Within DFT-PBEsol, wurtzite MgTe ([11-20]–[1-100] shear strain: +4.5%) is found to have a frequency of the lowest Γ-point optical mode (negative values denote imaginary frequencies) of 35.34 cm-1, a ⟨ε_∞⟩ of 5.610 and a zero-frequency electronic refractive index (directional average) of 2.369. Hg2Zn3S2Te3 in R3m (+4.5% shear strain between [1-100] and [11-20]) was studied in DFT-PBEsol (remark: doubtful: differences from other cells or methods may come from unequal k-meshes, smearings or other settings; without LO-TO splitting), where its highest phonon wavenumber at q = 0 (without LO–TO splitting) equals 308 cm-1. cubic FO4Rb3S in P-43m was studied in SevenNet-l3i5 (machine-learned potential), where its bulk modulus B_0 equals 26 GPa. Within PET-OMat-S (machine-learned potential), Pt6AgSb in Fm-3m (on the lattice of Pt6CuSb) (remark: without LO-TO splitting) is found to have a highest phonon wavenumber at q = 0 (without LO–TO splitting) of 208 cm-1. Within MACE-MPA-0+D3(BJ) (machine-learned potential), cubic F4Ge in I-43m (pressure: 3 GPa) is found to have a volume of 14.8 Å^3/atom. Measurements on F4Ge (I-43m) at ambient pressure find a volume of 16.50 Å³/atom (diffraction). tetragonal nickel cobalt sulfide (NiCoS2) in P-4m2 (+1% strain applied along the [100] axis) was studied in mBEEF, where its magnetic moment equals 0.07 μ_B/atom. Within PET-OMat-S (machine-learned potential), rhombohedral intermetallic Ta2PtTi3 in R-3m is found to have a single-crystal elastic constant C44 of 87.74 GPa, a Poisson's ratio from the Hill-averaged bulk and shear moduli of 0.303, a speed of sound (longitudinal, polycrystalline) of 4.639 km s⁻¹, a transverse sound velocity v_t of the polycrystalline aggregate of 2.467 km s⁻¹ and a θ_D from the mean sound velocity of 319.4 K. monoclinic Ge2Lu2O7 in C2/m was studied in DD-r2SCANH, where its theoretical band gap equals 7.33 eV. tetragonal intermetallic Pt8NiAu in P4/m was studied in DFT-PBEsol (remark: doubtful), where its magnetic moment equals 0.15 μ_B/atom. trigonal CSi5 in P3m1 (under biaxial strain of +1.6% in the (0001) plane) was studied in DFT (r2SCAN), where its electronic density of states near the Fermi level (within about 0.2 eV) equals 0.041 states/eV per atom, its energy relative to the unstrained structure equals 5.810 meV/atom and its mean biaxial stress (tension positive) equals 3.462 GPa. KLaSi2O6 in Fm-3m was studied in DFT-PBEsol, where its m_e* equals 0.33 m_0. Within DFT (r2SCAN), CrB-type GeY ([100] axis strained by -3.6%, remaining dimensions unchanged) (remark: doubtful) is found to have an energy relative to the unstrained structure of 15.80 meV/atom. AuBr3 in P-1 (at 3 GPa) was studied in rVV10, where its volume equals 26.9 Å^3/atom. Measurements on AuBr3 (P21/c) at ambient pressure find a volume of 30.66 Å³/atom (diffraction). monoclinic intermetallic Pd4AuSn in C2 was studied in PET-OMat-S (machine-learned potential), where its E_form equals -0.33 eV per atom. Within hybrid DFT (HSE06), L21 AlCo2Mn (under biaxial strain of -0.8% in the (001) plane) is found to have a magnetic moment of 1.79 μ_B/atom. In the lab, unstrained AlCo2Mn (Fm-3m) shows a saturation moment per atom of 1.018 μB. hexagonal tungsten molybdenum selenide (WMo3Se8) in P-6m2 (-1.5% strain applied along the [11-20] axis) was studied in rVV10 (remark: without LO-TO splitting), where its highest phonon wavenumber at q = 0 (without LO–TO splitting) equals 332 cm-1.